First-principles data

At the HSE06 level, hexagonal ScS in P63/mmc, no. 194 shows a volume per atom of 18 Å3/atom. When ScS (Fm-3m) is measured, the volume is 17.23 Å³/atom (diffraction).